CdO, nanosheet; HSE03; ionization energy 4.76 eV
wurtzite ZnS, started as wurtzite; DFT (LDA); volume 18.5 Å³ per atom; vs experiment: volume = 19.81 Å³/atom (diffraction)
PbSnO2, nanosheet, +0.8% biaxial strain in its plane; PBE0@PBE; electron affinity 1.68 eV
rhombohedral In4TeSe2S (R3m); MACE-MPA-0+D3(BJ) (machine-learned potential) (remark: without LO-TO splitting); highest zone-center phonon 251 cm⁻¹
cubic TiTaMo2 (Fm-3m); MACE-MPA-0 (machine-learned potential); volume 16.5 Å³ per atom
monoclinic GeSi2N4 (Cc), -2% biaxial strain in the (001) plane; PBEsol+D3(BJ) (remark: doubtful); hole mass (harmonic mean over directions) 1.248 m_e
BaPbZrNbO6 (P4mm), at 5 GPa; DFT (r2SCAN); lattice constant a 4.094 Å; lattice constant c 8.199 Å; density 7.547 g/cm³; mean distance to the nearest neighbour 2.196 Å
trigonal GaAlBN3 (P3m1), at 4 GPa; HSE06@PBE; calculated smallest direct gap 4.670 eV
monoclinic ZnCdSi2O6 (Cm), +0.75% biaxial strain in the (010) plane; DFT (PBEsol) (remark: doubtful); hole mass (harmonic mean over directions) 0.842 m_e
tetragonal LaLuAl2O6 (I-42m), -1.2% biaxial strain in the (100) plane; DFT (PBEsol); lattice constant c 7.426 Å; density 7.577 g/cm³; mean distance to the nearest neighbour 1.970 Å; shortest distance from O to its first shell of neighbours 1.855 Å; longest distance from O to its first shell of neighbours 1.902 Å; strain normal to the (100) plane 0.844 %
trigonal ScBN2 (P3m1); PET-OMAD-S (machine-learned potential); volume 10.0 Å³ per atom
trigonal CdSiAs2 (P3m1); DFT (LDA); volume 23.8 Å³ per atom